First-principles data

- AgAuS in Cmcm, +1.5% biaxial strain in the (001) plane: GGA-PBEsol electron effective mass m* 0.10 mₑ
- rock-salt CsF in Fm$\bar{3}$m, +2% equibiaxial strain in (001): GGA-PBEsol lowest zone-center optical phonon frequency (negative if imaginary) 90.63 cm-1
- ScAlO$_{3}$ in R3c, +1% equibiaxial strain in (0001): GGA-PBE cell length a 5.163 Å, c lattice constant 13.23 Å, density 3.913 g/cm3, mean nearest-neighbor separation 1.939 Å, min. Sc–1NN distance 2.090 Å, longest center-to-vertex distance in the Sc coordination polyhedron 2.217 Å [observed: unstrained ScAlO3 (perovskite, Pnma): density 4.28 g/cm³]
- K$_{2}$PtH$_{4}$ in I4/mmm: HSE06@PBE calculated band gap 3.8 eV
- ZrTiN2 in P-6m2, -0.75% biaxial strain in the (0001) plane: GGA-PBEsol cell length a 3.025 Å, c lattice constant 5.274 Å, density 6.638 g/cm3, mean nearest-neighbor separation 2.168 Å, min. Ti–1NN distance 2.146 Å, longest center-to-vertex distance in the Ti coordination polyhedron 2.146 Å
- α-SnO, -1% equibiaxial strain in (001): PBE+D3(BJ) electronic DOS in a window of about ±0.2 eV centered on the Fermi energy 0.051 states/eV per atom, strain energy 2.105 meV atom⁻¹, half-trace of the in-plane stress tensor (compression negative) -1.695 GPa
- Cd2ZnTe3 in Imm2, -0.75% uniaxial strain along [001]: bond-order (force field) strain energy 0.199 meV atom⁻¹, uniaxial normal stress (compression negative) -0.269 GPa
- Lu3Fe2Si3 in Cmcm: GGA-PBE cell length a 4.038 Å, b-axis lattice constant 10.24 Å, c lattice constant 13.33 Å
- SnSe in P6$_{3}$/mmc: SevenNet-0 (machine-learned potential) (remark: doubtful: it includes the strain energy of another functional's geometry) formation energy per atom -0.4 eV per atom [observed: SnSe (Pnma): formation enthalpy -21.5 kcal/mol (298 K)]
- Sn$_{3}$Bi$_{2}$ in Pn$\bar{3}$m: HSEsol calculated band gap 0.0 eV
- ordered GeS$_{0.75}$Se$_{0.25}$ in R$\bar{3}$m, 1.5 GPa: GGA-PBE cell length a 3.854 Å, c lattice constant 37.74 Å, density 4.778 g/cm3, mean nearest-neighbor separation 2.715 Å, average of the 6 shortest interatomic distances from the Ge site 2.725 Å
- ordered Ga$_{0.5}$Al$_{0.5}$N in R$\bar{3}$m, +2% equibiaxial strain in (0001): PBE0@PBE calculated lowest direct band-gap energy E$_{dir}$ 4.452 eV
- Ag$_{2}$Ni$_{3}$Sn$_{2}$ in C2/m, -3.6% equibiaxial strain in (001): GGA-PBEsol volume per atom 16 A^3/atom
- alpha-CaF$_{2}$, -1% equibiaxial strain in (001): GGA-PBE volume per atom 14 A^3/atom [observed: unstrained CaF2 (Fm-3m): volume 13.50 Å³/atom (100 K, diffraction)]
- Tl$_{4}$C$_{3}$ in R$\bar{3}$m: PET-OMat-S (machine-learned potential) bulk modulus 63 GPa
- ZnSiSb$_{2}$ in P4/mmm: r²SCAN (remark: doubtful) average v$_{F}$ 11.08 10⁵ m/s
- CuPt-ordered In$_{0.5}$Ga$_{0.5}$Sb: GGA-PBEsol formation energy per atom -0.1 eV per atom
- double perovskite Cs$_{2}$NaInCl$_{6}$: GGA-PBE bulk modulus 18 GPa
- MnFe$_{3}$ in Pmm2, +0.8% equibiaxial strain in (010): GGA-PBE volume per atom 11 A^3/atom
- ordered Sn$_{0.25}$Si$_{0.75}$ in Fmm2, uniaxially strained by +3% along [001]: DFT-LDA lowest zone-center optical phonon frequency (negative if imaginary) 100.1 cm-1
- SbOBr in Pnma: PET-OMat-S+D3(BJ) (machine-learned potential) (remark: without LO-TO splitting) top zone-centre optical mode 527 cm-1
- InS in Fm$\bar{3}$m, keeping the InSe lattice: r²SCAN electronic DOS in a window of about ±0.2 eV centered on the Fermi energy 0.525 states/eV per atom
- Pb$_{5}$C$_{4}$Ge in R3m: DFT-LDA formation energy per atom 1.3 eV per atom
- HfSO$_{5}$ in Pnma: GGA-PBE electron effective mass m* 0.95 mₑ